DFT results

wurtz-stannite GaCd2AgS4 | DFT (PBE) | a-axis lattice constant 8.235 Å | lattice constant b 7.004 Å | lattice constant c 6.690 Å; vs observed: a = 8.139, b = 6.939, c = 6.601 Å (293 K, diffraction, on the paper's own axes)
orthorhombic BeSiN2 [Pna21] | r2SCAN+D4 | a-axis lattice constant 4.957 Å | lattice constant b 5.724 Å | lattice constant c 4.659 Å; vs observed: a = 4.977, b = 5.747, c = 4.674 Å (diffraction, on the paper's own axes)
thallium(I) telluride (Tl2Te) [#15] | LAK | a-axis lattice constant 16.853 Å | lattice constant b 9.484 Å | lattice constant c 33.255 Å | interaxial angle β 98.74 °
D022 niobium trialuminide | rVV10 | a-axis lattice constant 3.857 Å | lattice constant c 8.648 Å; vs observed: a = 3.845, c = 8.601 Å (diffraction)
SnIrMn [#216] | RPBE | a-axis lattice constant 6.199 Å; vs observed: a = 6.182 Å (diffraction)
niobium triselenide (NbSe3) [#11] | revPBE (remark: it relaxed far from the starting structure) | a-axis lattice constant 13.276 Å | lattice constant b 3.529 Å | lattice constant c 17.000 Å | interaxial angle β 117.48 °
cesium antimony bromide (Cs3Sb2Br9) [#164] | AM05 | a-axis lattice constant 8.079 Å | lattice constant c 9.844 Å; vs observed: a = 7.902, c = 9.712 Å (layered vacancy-ordered perovskite, 300 K, powder XRD)
rhombohedral samarium | SCAN | a-axis lattice constant 3.625 Å | lattice constant c 26.060 Å; vs observed: a = 3.626, c = 26.222 Å (α, 293 K)
phenakite (beryllium silicate) | PBE+D3 | a-axis lattice constant 12.494 Å | lattice constant c 8.265 Å; vs observed: a = 12.472, c = 8.252 Å (phenacite, 298 K, X-ray diffraction)
CsB3O5 [P212121] | RPBE | a-axis lattice constant 6.354 Å | lattice constant b 8.697 Å | lattice constant c 10.177 Å; vs observed: a = 6.18, b = 8.48, c = 9.17 Å (diffraction, on the paper's own axes)
chalcopyrite copper aluminum disulfide | optB86b-vdW | a-axis lattice constant 5.306 Å | lattice constant c 10.506 Å; vs observed: a = 5.312, c = 10.42 Å (chalcopyrite)
rock-salt AgCl [Fm-3m] | vdW-DF-cx | a-axis lattice constant 5.481 Å; vs observed: a = 5.55 Å
L21 MnRu2Ge | r2SCAN meta-GGA | a-axis lattice constant 5.971 Å; vs observed: a = 5.985 Å (L21, 298 K)
scheelite yttrium lithium fluoride | r2SCAN+D3 | a-axis lattice constant 5.136 Å | lattice constant c 10.706 Å; vs observed: a = 5.16 Å (single crystal)
CuSe3Br [#53] | vdW-DF-cx | a-axis lattice constant 14.340 Å | lattice constant b 4.385 Å | lattice constant c 7.662 Å; vs observed: a = 14.363, b = 4.488, c = 7.696 Å (diffraction, on the paper's own axes)
B1 potassium chloride | vdW-DF2 | a-axis lattice constant 6.346 Å; vs observed: a = 6.29 Å (300 K)
Nd2Ti2O7 [P21] | DFT (PBEsol) | a-axis lattice constant 7.636 Å | lattice constant b 5.452 Å | lattice constant c 13.046 Å | interaxial angle β 98.50 °; vs observed: a = 7.67, b = 5.46, c = 12.99 Å (on the paper's own axes)
sodium tungstate (Na2WO4) [#227] | MS2 | a-axis lattice constant 9.086 Å; vs observed: a = 9.13 Å (298 K, time-of-flight neutron powder diffraction)
AuHf [#129] | r2SCAN+D4 | a-axis lattice constant 3.483 Å | lattice constant c 6.315 Å; vs observed: a = 3.46 Å (TiCu type (B11))
Heusler-type trimanganese silicide | revPBE | a-axis lattice constant 5.677 Å; vs observed: a = 5.722 Å (cubic DO3 (ordered Fe3Al type), powder X-ray diffraction)
Sr-åkermanite (Sr2MgSi2O7) [P-421m] | rVV10 | a-axis lattice constant 8.071 Å | lattice constant c 5.204 Å; vs observed: a = 8.011, c = 5.164 Å (295 K, powder XRD)
tetragonal silver thiogallate | optB86b-vdW | a-axis lattice constant 5.750 Å | lattice constant c 10.445 Å; vs observed: a = 5.754, c = 10.3 Å (chalcopyrite)
EuCdGeSe4 [Ama2] | revPBE+D3 | a-axis lattice constant 10.513 Å | lattice constant b 10.311 Å | lattice constant c 6.676 Å; vs observed: a = 10.752, b = 10.627, c = 6.674 Å (293 K, X-ray diffraction, on the paper's own axes)
CdNa2Ge2S6 [#9] | DFT (PBE) | a-axis lattice constant 7.473 Å | lattice constant b 12.821 Å | lattice constant c 11.798 Å | interaxial angle β 99.11 °